First-principles data

Experiment gives GeTe4Zr (Cmc21) a volume of 29.04 Å³/atom (150 K, diffraction). With rVV10, we obtain for GeTe4Zr in Cmc21 an atomic volume of 31.1 Å^3/atom.